DFT results

Crystal, Symmetry, Method, Shear modulus [GPa], Young's modulus [GPa], expt.
monoclinic Ni6Zn5Al, C2/m, r2SCAN meta-GGA, 75, 196, -
triclinic Na4PbO4 (sodium orthoplumbate), P-1, r²SCAN+rVV10, 23, 59, -
cubic MoGe, P2_13, r²SCAN+rVV10, 118, 297, -
orthorhombic CrO2 (chromium dioxide), Pnma, r2SCAN meta-GGA, 67, 172, -
hexagonal NbS (niobium monosulfide), P-6m2, r2SCAN meta-GGA, 106, 267, -
Nb2OsB2, P4/mnc, DFT (PBEsol), 167, 423, -
cubic HfTi3CN3, Pm-3m, r2SCAN meta-GGA, 200, 485, -
orthorhombic NdTa2N4, Pnma, r2SCAN meta-GGA, 138, 349, -
TiP-type ZrAs, P63/mmc, r²SCAN+rVV10, 72, 183, -
defect stannite zinc gallium selenide, -, r2SCAN meta-GGA, 28, 69, -
monoclinic LaCuTeSe, P2_1/c, r²SCAN+rVV10, 32, 82, -
hexagonal Zr6FeGa2, P-62m, r2SCAN meta-GGA, 50, 130, -
hexagonal Cd(SeH)Br, P6_3mc, r²SCAN+rVV10, 5, 14, -
cubic lutetium oxide, -, r²SCAN+rVV10, 75, 195, "shear modulus = 69.31 GPa (Mn2O3 type, polycrystal, 293 K, 96% dense, resonance), Young's modulus = 204 GPa (powder, sonic resonance)"
RuCuZn2, Fm-3m, r2SCAN meta-GGA, 62, 167, -
tetragonal Ti2Ga2Al, P4/m, r²SCAN+rVV10, 85, 207, -
monoclinic InIrO4, P2_1/c, r2SCAN meta-GGA, 85, 224, -
BaAs2, Pc, r²SCAN+rVV10, 21, 53, -
hexagonal Ti2MnFe3, P6_3/mmc, r2SCAN meta-GGA, 84, 204, -
orthorhombic CoNiB, Fmmm, r²SCAN+rVV10, 128, 331, -
Y11Al20MoO48, F222, r2SCAN meta-GGA, 112, 281, -
triclinic InMo7(P2O7)8, P-1, r²SCAN+U, 46, 110, -
rhombohedral Ba3Lu4O9, R32, r2SCAN meta-GGA, 58, 150, -
orthorhombic ZrGeTe4, Cmc2_1, r²SCAN+D4, 18, 44, -
pseudobrookite Ga2TiO5, -, r2SCAN meta-GGA, 72, 193, -
CaCo2Si3, I4/mmm, r2SCAN meta-GGA, 69, 175, -
tetragonal MnCo5Al6, P4/mmm, r2SCAN meta-GGA, 113, 273, -
trigonal Sc2Hf3N4, P-3m1, r2SCAN meta-GGA, 144, 354, -
tetragonal SrNi2(AsO4)2, I4_1cd, r²SCAN+U, 54, 139, -
hexagonal SrCu2Ga3, P6/mmm, r²SCAN+rVV10, 53, 132, -
AlB2-type tantalum diboride, -, r²SCAN+rVV10, 214, 526, "shear modulus = 228 GPa (powder), Young's modulus = 550 GPa"
tetragonal BiIn3Se2, I4/mmm, r²SCAN+rVV10, 24, 63, -